| Compound | Symmetry | Case | Method | Remark | low-frequency dielectric constant | experiment |
|---|---|---|---|---|---|---|
| FrTl2NbS4 | I-42m | - | r2SCAN | - | 16.0 | - |
| Lu3S8Y | P1 | - | PBEsol | - | 12.2 | - |
| O8ScV2Y | I-4 | - | r2SCAN+D3(BJ)-ATM | - | 20.3 | - |
| Al4GaN5 | R-3m | - | PBEsol | - | 22.3 | - |
| SSe4Sr5 | I4/mmm | at 4 GPa | r2SCAN | - | 9.5 | - |
| Li3PSe3S | Cm | - | r2SCAN | - | 7.3 | - |
| Cs2MgPbSe4 | I-42m | - | PBEsol | doubtful | 9.4 | - |
| AgCl2Li | P-4m2 | - | PBEsol | - | 5.5 | - |
| Ca4HIP2 | R-3m | - | r2SCAN | - | 21.7 | - |
| TeSeO6 | R-3 | - | PBEsol | doubtful | 19.7 | - |
| La3YIn4S12 | Pm | - | PBEsol | - | 24.5 | - |
| AgBaBiSe3 | P2_1/m | - | PBEsol | doubtful | 29.3 | - |
| aluminum orthovanadate | Fd-3m | - | r2SCAN+D3(BJ)-ATM | - | 9.9 | - |
| 2H-carborundum | - | +4.5% shear strain between [1-100] and [11-20] | r2SCAN | - | 10.0 | unstrained SiC (6H, P63mc): static permittivity 9.66 (300 K) |
| BaGeTeO6 | P-6c2 | - | r2SCAN | - | 9.0 | - |
| AgKO2 | C2/c | +1% biaxial strain in the (001) plane | r2SCAN | - | 6.2 | - |
| BeZnSi2Sb3P | P1 | - | PBEsol | doubtful | 15.5 | - |
| CuGaSTe | I2_12_12_1 | - | r2SCAN | doubtful | 12.3 | - |
| Ba2GeO6Si | P2_1 | - | PBEsol | - | 14.0 | - |
| LaTaO4 | Cmc21 | +1% uniaxial strain along [010] | PBEsol | - | 46.5 | unstrained LaTaO4 (monoclinic P21/c): static permittivity 21.2 (ceramic, 300 K, infrared reflectivity fit) |
| Ga2SeSi | I-42d | -1% biaxial strain in the (100) plane | r2SCAN | - | 14.1 | - |
| CsRbAu2H6 | I-4m2 | - | r2SCAN | - | 8.1 | - |
| BeCd3SeTe3 | Amm2 | - | PBEsol | doubtful | 11.1 | - |
| AlBGa4N6 | R3 | -2% uniaxial strain along [0001] | r2SCAN | - | 9.8 | - |
| CaO8Sc4Sr | F-43m | - | r2SCAN+D3(BJ)-ATM | - | 17.1 | - |
| strontium thioaluminate | I422 | - | r2SCAN+D3(BJ)-ATM | - | 8.6 | - |
| HfMg2O4 | C2/m | - | PBEsol | - | 13.9 | - |
| monoclinic Ba2BiO6Ta | - | - | PBEsol | - | 79.0 | - |
| Na5LiTePo2 | Imm2 | - | r2SCAN | - | 8.4 | - |
| GaIn2Na3O6 | P-31m | -1% uniaxial strain along [0001] | PBEsol | - | 11.8 | - |
| C2CuNa | P4/mmm | -1% biaxial strain in the (110) plane | PBEsol | doubtful | 7.1 | - |
| K3Ag3As2 | R-3m | - | r2SCAN+D4 | - | 12.0 | - |